compound; symmetry; case; method; result; experimental value
Ga3Al3N4As2; Pmm2; +2% uniaxial strain along [010], other dimensions held; DFT (PBEsol); "density of electronic states g(E) within roughly 0.4 eV on either side of the Fermi level 0.141 states/eV per atom; strain-induced change in total energy 2.787 meV/atom; uniaxial stress (tension positive) 3.171 GPa"; -
tetragonal ordered Cd0.8Zn0.2O; I4/m, no. 87; -; MACE-MPA-0 (machine-learned potential); lowest ω_opt(Γ) (< 0 if imaginary) -74.36 1/cm; -
trigonal ordered HfS1.5Se0.5; P3m1, no. 156; biaxial ε∥ = +3%, (0001) plane; PBE+D3(BJ); mean atomic volume 23 Å^3/atom; -
orthorhombic ordered Cd0.5Zn0.5Te; Pmn2_1, no. 31; biaxial ε∥ = +1%, (001) plane; bond-order (force field); "strain-induced change in total energy 1.657 meV/atom; avg. in-plane stress (+ = tension) 0.857 GPa"; -
hexagonal B2NP; P-6m2, no. 187; at a pressure of 2 GPa; PBE+D3(BJ); mean atomic volume 12 Å^3/atom; -
cubic Sr2ScReO6; Fm-3m, no. 225; biaxial ε∥ = +1.5%, (001) plane; DFT (PBEsol); calculated electronic band gap 0.0 eV; -
tetragonal NdNi9In2; P4/mbm, no. 127; -; DFT (PBE); "cell parameter a 8.265 Å; lattice constant c 4.867 Å"; a = 8.262, c = 4.847 Å (YNi9In2 type)
Pd2Si; Fm-3m; -; LAK; mean atomic volume 16 Å^3/atom; Pd2Si (P-62m): volume 13.94 Å³/atom (diffraction)
orthorhombic ordered Hg0.5Cd0.5Se0.25Te0.75; Pmmm, no. 47; -; PET-OMat-S (machine-learned potential); mean atomic volume 28 Å^3/atom; -
Ca2SrZr3O9; P4/mmm; -; hybrid DFT (HSE06); calculated electronic band gap 4.8 eV; -
hexagonal ZrNiAl; P-62m, no. 189; -; PET-MAD-S 1.6 (machine-learned potential); mean atomic volume 16 Å^3/atom; -
trigonal SnSi2Ge3; P3m1, no. 156; biaxial ε∥ = +1%, (0001) plane; r2SCAN+rVV10; mean atomic volume 24 Å^3/atom; -